First-principles data

[revTPSS] TiO2 in Pnma, No. 62, (010)-plane biaxial strain: -1%: calculated energy band gap = 3.02 eV; vs expt.: TiO2 (TiO2(B)): band gap 3.0 eV (n-type)
[DFT (PBEsol)] CaPbZr2O6 in Pmm2: calculated energy band gap = 3.29 eV
[PBE+D3] BiPSe4 in Cmcm: calculated energy band gap = 0.17 eV
[HSE06@PBE] In3GaAl2N6 in P3m1, P3m1 order with 25% unlike pairs: calculated energy band gap = 1.51 eV
[DFT (PBE)] HfSSe, 2D form (remark: doubtful): calculated energy band gap = 0.84 eV
[DFT (PBEsol)] CoPt3Si8 in Pmmm, No. 47: calculated energy band gap = 0.00 eV
[HSEsol] Ge2N2O in Cmc2_1, No. 36: calculated energy band gap = 3.92 eV
[WC] InGaN2 in P3m1, No. 156: calculated energy band gap = 0.17 eV; vs expt.: In0.5Ga0.5N (alloy, wurtzite, P63mc): band gap 1.75 eV (film, 295 K, optical absorption)
[HSE06@PBE] zincblende SiC, -1.5% [001] uniaxial strain: calculated energy band gap = 2.06 eV; vs expt.: unstrained SiC (3C, F-43m): band gap 2.2 eV (298 K)
[hybrid DFT (HSE06)] NaGaSeTe in P-6m2, No. 187: calculated energy band gap = 0.00 eV
[HSE06@PBE] SnZrO3 in P4mm, No. 99: calculated energy band gap = 2.14 eV
[DFT (PBE)] Li2O in Fm-3m, -1.6% biaxial strain in the (111) plane: calculated energy band gap = 5.01 eV; vs expt.: unstrained Li2O (Fm-3m): band gap 8.0 eV
[GFN1-xTB (tight binding)] AlB5P6 in Cm, -0.8% uniaxial strain along [100]: calculated energy band gap = 1.53 eV
[DFT (PBEsol)] Nb5CN4 in P-6m2, at 6 GPa: calculated energy band gap = 0.00 eV
[DFT (LDA)] CdSnGe2O4 in I4mm, No. 107: calculated energy band gap = 0.24 eV
[DFT (PBE)] Mn3Co3Sn2 in P-4m2, No. 115, (001)-plane biaxial strain: -2.4%: calculated energy band gap = 0.00 eV
[DFT (PBEsol)] W2Te3S, 2D form: calculated energy band gap = 1.22 eV
[HSE06@PBE] W2Mo2S7Se in P3m1, No. 156, external pressure of 0.5 GPa: calculated energy band gap = 1.27 eV
[HSE06@PBE] CaBe2N2 in P-3m1, No. 164: calculated energy band gap = 3.33 eV
[PBE+D3(BJ)] Zn2AsBr in P2, No. 3, ε_biax = +1.6% in the (001) plane, all other strains zero: calculated energy band gap = 0.47 eV
[DFT (r2SCAN)] In2Ga3AlAs6 in P3m1, No. 156, (0001)-plane biaxial strain: -0.5%: calculated energy band gap = 0.48 eV
[MS2] NaPd4Sb2 in R-3m, No. 166: calculated energy band gap = 0.00 eV
[r2SCANh] Sr2Sn2O5Te in I422, No. 97, external pressure of 2 GPa (remark: doubtful: the k-points may have missed a band edge, or a crossing of bands): calculated energy band gap = 0.23 eV
[HSE06@PBE] HfZr3O8 in Pmm2, No. 25, ε_biax = +1.6% in the (100) plane, all other strains zero: calculated energy band gap = 6.12 eV